Task: estimate the r²SCAN result for CN (P6$_{3}$/mmc, No. 194).
Answer: ΔH$_{f}$ 0.30 eV/atom

Q: What does r²SCAN give for Ni2Rh (I4/mmm)?
A: The ρ is 10.30 g/cm^3, the E$_{compound}$ − E$_{competing}$ phases is 26 meV/atom, the cohesive energy per atom is 4.89 eV/atom and the electronic DOS g(E$_{F}$) is 0.86 per eV per atom.

Q: What does r²SCAN give for the (110) face of LaPt$_{3}$Si (P4mm, No. 99)?
A: The surface energy is 1.33 J m-2.

Task: estimate the r²SCAN+rVV10 result for CuPt-ordered Ga$_{0.5}$Al$_{0.5}$As (R3m, No. 160).
Answer: B$_{0}$ 76 GPa

Task: estimate the r²SCAN+rVV10 result for Nb$_{2}$Mn$_{3}$Os (P6$_{3}$/mmc, No. 194).
Answer: maximum local moment m$_{max}$ 2.67 μ_B, saturation magnetization 0.00 T, magnitude of the spin polarization at the Fermi level 0.00 % and lowest energy among non-FM spin configurations, referenced to FM -124 meV per magnetic atom

Q: What does derived from diffusion Monte Carlo on cohesion (with LDA's fixed nodes) and from the RPA on formation and cohesion (on r²SCAN's orbitals) give for NaSCN (sodium rhodanide) (Pnma, No. 62)?
A: The amount by which the random phase approximation underestimates the cohesive energy is 0.22 eV/atom.

Task: estimate the r²SCAN+DMFT at 600 K with a fixed double counting result for Fe$_{2}$Co$_{5}$ (C2/m, No. 12).
Answer: magnetic-ion share of the DMFT DOS at the gap edge where that share is smaller (0 if gapless or if a wide band sets the gap) 0.00 % and mean persistent Fe moment (DMFT) 2.26 μ_B

Q: What does HSE06 give for CdAlSbTe (R3m, No. 160)?
A: The ΔH$_{f}$ is -0.42 eV/atom.

Task: estimate the r²SCAN result for the (101) face of Mg$_{3}$Ni (P4$_{2}$/mnm, No. 136) (spin-restricted).
Answer: surface energy 1.00 J m-2

Q: What does a learned potential, at 300 K with vibrations, on a structure that the potential relaxed and DFT didn't give for sulvanite-type copper niobium sulfide?
A: The volume at room temperature from a machine-learned potential including vibrational effects is 20.73 Å³ per atom.
Experiment gives it a volume of 20.80 Å³/atom (294 K, diffraction).

Q: What does r²SCAN give for Co8Pt3 (I4/mmm)?
A: The volume is 12.2 Å³ per atom.

Task: estimate the r²SCAN result for Fe$_{3}$Pt$_{4}$Al (Pmmm, No. 47).
Answer: net spin moment 1.33 μB/atom

Task: estimate the r²SCAN result for the (0001) surface of MgBe2P2 (P-3m1).
Answer: valence band maximum below the vacuum level 4.77 eV

Q: What does r²SCAN give for the (100) face of Ga$_{2}$AlN$_{3}$ (Imm2, No. 44)?
A: The surface energy is 2.20 J m-2.

Q: What does r²SCAN+rVV10 give for Mg$_{3}$Se$_{2}$S (P$\bar{3}$m1, No. 164)?
A: The elastic shear modulus is 51 GPa and the Young's modulus is 124 GPa.

Q: What does r²SCAN+rVV10 give for the (010) surface of realgar (As4S4) (P21/c)?
A: The surface energy is 0.17 J m-2.